Calculated properties

At the r²SCAN level, O<sub>10</sub>PbS<sub>3</sub> in Pbcn shows a formation energy of -1.36 eV per atom. According to r²SCAN, IrSe<sub>2</sub>Te in P1 has an elastic constant (C45) of -2.1 GPa, an elastic constant (C46) of 2.3 GPa and an elastic constant (C56) of -0.6 GPa. According to r²SCAN, NiPtTaV in Pmmm has an interband ε2 (3 eV) of 17 and an interband ε2 (5 eV) of 11. According to r²SCAN, Ti<sub>2</sub>V<sub>3</sub>W<sub>2</sub> in R-3m has a mean Bader charge (Ti) of 1.06 e, a mean Bader charge (V) of 0.08 e and a mean Bader charge (W) of -1.18 e. According to r2SCAN+rVV10, CdK<sub>2</sub>Rb<sub>2</sub>Sb<sub>2</sub> in R-3m has a mean Bader basin volume (Rb) of 34.6 Å³, a mean Bader basin volume (K) of 28.2 Å³, a mean Bader basin volume (Cd) of 46.5 Å³ and a mean Bader basin volume (Sb) of 68.9 Å³. According to r²SCAN, Sc3Pd2Ga9 in Immm has a states at the Fermi level of 0.22 per eV per atom. According to r²SCAN, Y4Pd2Cu in R-3m has a unscreened plasma energy of free electrons of 3.71 eV, a lowest plasmon of 11.38 eV, a plasmonic quality −ε1/ε2 at 633 nm of 0.58, a sunlight absorbed by an opaque piece of 40 %, a daylight through a 10 nm film of 50 % and a width of hyperbolic range of 0.00 eV. According to r²SCAN, Nb<sub>5</sub>Ni<sub>4</sub>P<sub>4</sub> in I4/m has a plasma frequency of 2.41 eV, a rms Fermi velocity of 2.69 ×10⁵ m/s, a resistivity times mean free path of 23.7 ×10⁻¹⁶ Ω m², a lowest plasma frequency of 2.31 eV, a highest plasma frequency of 2.61 eV and a resistivity times mean free path along best axis of 20.9 ×10⁻¹⁶ Ω m². According to r²SCAN, orthorhombic calcium zirconium oxide has a r2SCAN gap without the coupling of 4.58 eV. According to r²SCAN, Sr3GaGe3 in C2/m has a plasma frequency of 1.52 eV, a rms Fermi velocity of 3.26 ×10⁵ m/s, a resistivity times mean free path of 74.7 ×10⁻¹⁶ Ω m², a lowest plasma frequency of 1.07 eV, a highest plasma frequency of 2.11 eV and a resistivity times mean free path along best axis of 41.8 ×10⁻¹⁶ Ω m². At the r²SCAN level, MoRh<sub>6</sub>V in P4/mmm shows a nearest neighbours (Rh–Rh) of 2.67 Å, a nearest neighbours (V–Rh) of 2.68 Å and a nearest neighbours (Mo–Rh) of 2.69 Å. At the HSE level, FeO<sub>8</sub>RbSi<sub>3</sub> feldspar in P-1 shows a calculated band gap of 4.88 eV. According to r²SCAN, Sc2(TeO3)3 in P63/m has a hole mass (in the ab plane) of 6.4 m_e and a hole mass (along c) of 20 m_e. According to r²SCAN, Cu<sub>3</sub>Pt<sub>2</sub>Ti<sub>4</sub> in P-3m1 has a mean Bader charge (Ti) of 1.38 e, a mean Bader charge (Pt) of -1.98 e and a mean Bader charge (Cu) of -0.52 e. At the r2SCAN+rVV10 shifted to the HSE06 gap level, Br<sub>8</sub>MgPbSn<sub>2</sub> in P2/m shows a refractive index at 589 nm (at 5° from a) of 2.35, a refractive index at 589 nm (nearly perpendicular to the ab plane) of 2.35 and a refractive index at 589 nm (along b) of 2.37. According to r²SCAN, Ba<sub>2</sub>Rh<sub>4</sub>Sb<sub>3</sub>Sn in P-4m2 has a magnetic moment of 0.00 μB per atom. At the r2SCAN+rVV10 level, C<sub>6</sub>H<sub>10</sub>N<sub>20</sub>O<sub>6</sub> in P-1 shows a volume of 9.5 Å³ per atom. When it is measured, the volume is 9.89 Å³/atom (173 K, diffraction). At the r2SCAN+rVV10 level, CsCu3S2 in P-3m1 shows an electron effective mass of 0.45 electron masses. At the HSE level, NiFeTeO6 in P42nm shows a calculated band gap of 1.45 eV. According to r²SCAN, BiF<sub>6</sub>K<sub>2</sub>Na in P2<sub>1</sub>/c has a hole mass (along b) of 7.3 m_e, a hole mass (at 8° from c) of 13 m_e and a hole mass (at 8° from the normal to the bc plane) of 16 m_e. At the r2SCAN+rVV10 level, C<sub>20</sub>H<sub>24</sub>Cd<sub>2</sub>Cl<sub>4</sub>N<sub>2</sub>O<sub>4</sub> in P-1 shows a nearest neighbours (N–H) of 1.03 Å, a nearest neighbours (H–C) of 1.08 Å, a nearest neighbours (C–O) of 1.26 Å, a nearest neighbours (C–C) of 1.37 Å, a nearest neighbours (Cd–O) of 2.31 Å and a nearest neighbours (Cd–Cl) of 2.56 Å. According to r2SCAN+rVV10, AmO<sub>2</sub>(H<sub>2</sub>AsO<sub>4</sub>)<sub>2</sub>·H<sub>2</sub>O in C2/c has an electrons per atom (filled shells, As 4s) of 0.6, a band centre from the valence band top (filled shells, As 4s) of -8.76 eV, an electrons per atom (filled shells, As 4p) of 1.2, a band centre from the valence band top (filled shells, As 4p) of -4.71 eV, an electrons per atom (filled shells, O 2p) of 4.8 and a band centre from the valence band top (filled shells, O 2p) of -2.57 eV. According to r²SCAN, cerium monosilicide (CeSi) in Pnma has a log moment slope with log volume of 1.42 and a hydrostatic bulk modulus of 63.7 GPa. At the HSE level, C16H34Cu2N8O2PtS4 in P-1 shows a sizes of the largest moments within atomic spheres (Cu) of 0.71 μB. According to r²SCAN, LaPd<sub>2</sub>ScSn<sub>2</sub> in P-3m1 has a reflectance (450 nm) of 43 %, a reflectance (550 nm) of 43 %, a reflectance (633 nm) of 39 % and a reflectance (650 nm) of 39 %. At the r2SCAN+rVV10 level, Br<sub>9</sub>Cs<sub>3</sub>InPu<sub>2</sub> in C2/m shows a sizes of spin moments (with spin-orbit coupling, Pu) of 4.98 μB and a net spin moment (with spin-orbit coupling) of 10.72 μB per formula unit. At the r²SCAN level, GaMgS<sub>4</sub>Sc in Pnma shows a nearest neighbours (Ga–S) of 2.24 Å, a nearest neighbours (Sc–S) of 2.58 Å and a nearest neighbours (Mg–S) of 2.59 Å. At the r²SCAN level, Rh<sub>4</sub>ScSn<sub>3</sub>Sr<sub>2</sub> in P-4m2 shows a wavelength (dip in reflectance) of 620 nm and a reflectance (dip in reflectance) of 46 %. According to r2SCAN+rVV10, DyK<sub>3</sub>S<sub>6</sub>Sm<sub>2</sub> in C2/m has a nearest neighbours (Dy–S) of 2.76 Å, a nearest neighbours (Sm–S) of 2.81 Å and a nearest neighbours (K–S) of 3.16 Å. According to r2SCAN+U, AgFeF4 in Pmna has a magnetic moment of 0.00 μB per atom. At the r²SCAN level, Nb2V3Cr in R-3m shows an interband ε2 (0.5 eV) of 63, an interband ε2 (0.75 eV) of 45, an interband ε2 (1 eV) of 42, an interband ε2 (1.25 eV) of 45, an interband ε2 (1.5 eV) of 44 and an interband ε2 (2 eV) of 37. According to r²SCAN, BaF<sub>2</sub>MoO<sub>5</sub>Te in P2<sub>1</sub>/c has a r2SCAN gap without the coupling of 3.03 eV.